compound & space group & system & theory & remark & result & observed \\
\hline
CaNiV$_3$O$_8$ & R-3m & - & PBE+U & - & maximum site-projected spin moment 1.770 μB & - \\
sodium manganese(III) oxide & P-1 & - & PBE+U & - & maximum site-projected spin moment 3.779 μB & ordered moment = 2.92 μB (for Mn, neutron powder diffraction) \\
Ca3Mn2Zn2P4 & C2/m & - & GGA-PBE & - & maximum site-projected spin moment 3.140 μB & - \\
CdMnSSe & Cm & - & GGA-PBEsol & - & maximum site-projected spin moment 4.100 μB & - \\
La$_2$CoTi$_3$O$_{10}$ & I-4m2 & - & r²SCAN & - & maximum site-projected spin moment 2.720 μB & - \\
ZrVO$_4$ & Pmc2$_1$ & - & HSEsol & - & maximum site-projected spin moment 0.767 μB & - \\
NiAs2O6 & P-31m & -1% biaxial strain in the (0001) plane & LDA+U & - & maximum site-projected spin moment 1.816 μB & unstrained NiAs2O6 (P-31m): ordered moment = 2.11 μB (for Ni, neutron powder diffraction) \\
HfVO$_4$ & P-42$_1$m & antiferromagnetic order between adjacent (100) planes & GGA-PBEsol & - & maximum site-projected spin moment 0.571 μB; energy relative to the ferromagnetically initialized configuration 130.6 meV per V atom & - \\
AgCrSSe & R3m & - & GGA-PBEsol & - & maximum site-projected spin moment 2.713 μB & - \\
BaCuF4 & Cmc21 & - & PBE+U & - & maximum site-projected spin moment 0.835 μB & - \\
NbRuO4 & P21/c & at 4 GPa & GGA-PBE & - & maximum site-projected spin moment 0.649 μB & - \\
BiVS$_4$ & P2/m & - & LDA & doubtful & maximum site-projected spin moment 0.000 μB & - \\
Ca4Cr6CoO16 & I-4m2 & - & PBE+U & - & maximum site-projected spin moment 3.520 μB & - \\
Na$_4$RuIrO$_6$ & C2 & - & HSE06@PBE & - & maximum site-projected spin moment 1.523 μB & - \\
FeCr$_2$Ge$_2$O$_8$ & P2$_1$/c & - & r²SCAN & - & maximum site-projected spin moment 3.730 μB & - \\
GdNi$_9$Al$_2$ & R-3m & - & PBE+U & - & maximum site-projected spin moment 6.910 μB & - \\
HfVSe4 & P21/c & - & HSE & - & maximum site-projected spin moment 1.655 μB & - \\
RuWO$_5$ & I4mm & - & HSE & - & maximum site-projected spin moment 1.006 μB & - \\
V4CdO8 & C2/m & - & PBE+U & - & maximum site-projected spin moment 1.870 μB & - \\
cubic double perovskite strontium nickel molybdate & - & - & GGA-PBEsol & - & maximum site-projected spin moment 1.554 μB & Sr2NiMoO6 (I4/m): ordered moment = 1.92 μB (for Ni, 2 K, neutron powder diffraction) \\
NiN$_6$H$_{12}$O$_4$ & C2/m & - & LDA & - & maximum site-projected spin moment 1.430 μB & - \\
manganese monosulfide & P6$_3$/mmc & ε_[11-20] = -2.4%, uniaxial & WC & - & maximum site-projected spin moment 3.769 μB & unstrained MnS (α, Fm-3m): ordered moment = 5 μB (for Mn, 4.2 K) \\
PdNiTl & Pnma & - & GGA-PBE & - & maximum site-projected spin moment 0.000 μB & - \\
tricobalt tetraoxide & Fd-3m & - & GGA-PBEsol & doubtful & maximum site-projected spin moment 2.177 μB & ordered moment = 3.25 μB (for Co, 4.2 K, Co2+ site) \\